Simulation summary

compound & space group & system & theory & remark & result & experimental value \\
\hline
PdRuGe & P6_3/mmc, #194 & constrained to the PdNiGe lattice & DFT-LDA & - & density of states N(E) averaged over approximately EF ± 0.2 eV 0.706 states/eV per atom & - \\
AuTe2I & Pmma, #51 & applied [010]–[100] shear of +4.5% & GGA-PBE & doubtful & density of states N(E) averaged over approximately EF ± 0.2 eV 0.151 states/eV per atom & - \\
NbAs & Fm-3m & - & GGA-PBEsol & - & density of states N(E) averaged over approximately EF ± 0.2 eV 0.857 states/eV per atom & - \\
HfTi3Si4 & Pm, #6 & - & r²SCAN & - & density of states N(E) averaged over approximately EF ± 0.2 eV 0.257 states/eV per atom & - \\
Sn2ZrNbO6 & Pmm2, #25 & constrained to the Ge2ZrNbO6 lattice & optB88-vdW & - & density of states N(E) averaged over approximately EF ± 0.2 eV 0.233 states/eV per atom & - \\
La2NiO4 & I4/mmm & - & GGA-PBE & - & density of states N(E) averaged over approximately EF ± 0.2 eV 0.265 states/eV per atom; spin polarization near the Fermi level -47.77 %; largest single-site spin moment (m_max) 0.517 μB & La2NiO4 (phase not stated): ordered moment = 1.68 μB (for Ni, neutron diffraction) \\
MnBi & P63/mmc & - & GGA-PBEsol & - & density of states N(E) averaged over approximately EF ± 0.2 eV 0.495 states/eV per atom; average vF 5.279 10⁵ m/s; spin polarization near the Fermi level 1.72 %; largest single-site spin moment (m_max) 3.450 μB & ordered moment = 3.9 μB (single crystal, for Mn, 5 K, single-crystal neutron diffraction) \\
NbVNi6 & C2/m, #12 & +1% strain applied along the [001] axis & GGA-PBEsol & - & density of states N(E) averaged over approximately EF ± 0.2 eV 0.532 states/eV per atom; strain energy per atom 0.591 meV/atom; stress along the uniaxial loading direction (positive for tension) 1.721 GPa & - \\